1. BaCeAs2 [R-3m]: r2SCAN+rVV10 cell volume per atom 30.7 Å³ per atom
2. InP with 1.2×10¹⁵ cm⁻³ Zn at +0.52% strain: effective-mass theory with HSE06 parameters and dopant level (remark: the next with an even envelope) spacing to the next energy level 24.9 meV
3. Zn-doped GaN: VASP (PBE+U) nonradiative hole capture barrier 0.0383 eV, log₁₀ of the hole capture coefficient Cp -4.74 cm³/s
4. CsLaRh4P4 [P4/mmm], (001) surface: r²SCAN γ_surf 0.34 J m-2
5. SnCl4 (tin tetrachloride) [P21/c]: r2SCAN+rVV10 theoretical Eg 2.38 eV
6. Ti3Cu2Ge3 [P63/mcm]: r²SCAN theoretical Eg 0.00 eV
7. PaAu2Al [Fm-3m], (110) surface: PET-MAD, on a structure that it relaxed and DFT didn't E_ads(H) (MLIP relaxation and energy) -0.49 eV
8. Pb3Ta4O13 [R3m]: r²SCAN magnetization M 0.00 μB per atom
9. Li2SnPoO6 [R3]: HSE06 theoretical Eg 2.37 eV
10. Li3AlS3 [C2/c]: HSE06 theoretical smallest direct gap 5.26 eV
11. trirutile magnesium tantalate, (100) surface: r²SCAN γ_surf 1.29 J m-2
12. UOS (uranium oxysulfide) [P4/nmm]: r²SCAN cell volume per atom 16.7 Å³ per atom [measured: volume = 16.43 Å³/atom (100 K, diffraction)]
13. MgBrCl (magnesium bromide chloride) [P-3m1]: r2SCAN+rVV10 cell volume per atom 25.4 Å³ per atom
14. Mg3CuZn2As4 [Pm], (001) surface: r²SCAN γ_surf 0.62 J m-2
15. Br|Si4|Br with 12.5×10¹² holes per cm²: VASP (PBE, rigid bands) band gap change due to the Stark effect -52 meV, VG -1.57 V, capacitance-equivalent thickness t_CET 1.53 nm
16. Ba3ScTe2Se3 [P63/mcm]: r2SCAN+rVV10 ΔEf -2.07 eV per atom
17. BaLa2PdO5 [P4/mbm]: r2SCAN (on a learned potential's structures, which DFT didn't relax again where its forces were small, with any size correction from that potential's own relaxations) activation energy for interstitial copper hopping 0.83 eV
18. PbThF8 [P-1]: r2SCAN+rVV10 ΔEf -3.28 eV per atom
19. TlSn2I5 [I4/mcm], In(Sn): r2SCAN+rVV10, against HSE06's band edges position of the defect's donor level below E_CBM 1.04 eV, acceptor ionization energy 0.90 eV, ionization energy of the deepest defect level, measured from the nearer band edge 0.90 eV
20. Sr2TiGeO6 [Fm-3m]: r2SCAN+rVV10 theoretical smallest direct gap 3.20 eV
21. Hf2Mo3Re [R-3m]: PBE density ρ 12.83 g/cc, cohesion energy 6.83 eV per atom, N(EF) 0.54 per eV per atom
22. Ba–O in 20 nm of Ga17In19N36: VASP (HSE06 on PBE+U geometries) defect level position above Ev 0.6745 eV, nonradiative electron capture barrier 0.0922 eV, log10 of the internal quantum efficiency (IQE) at 10 A/cm² -2.99 %
23. Si: silicon with 4 Si added, in charge state +2, structure e881fa: r²SCAN energy difference ΔE with respect to the starting configuration -0.73 eV
24. Y2O2(SO4) (yttrium oxysulfate) [I-42m]: HSE06 theoretical Eg 7.04 eV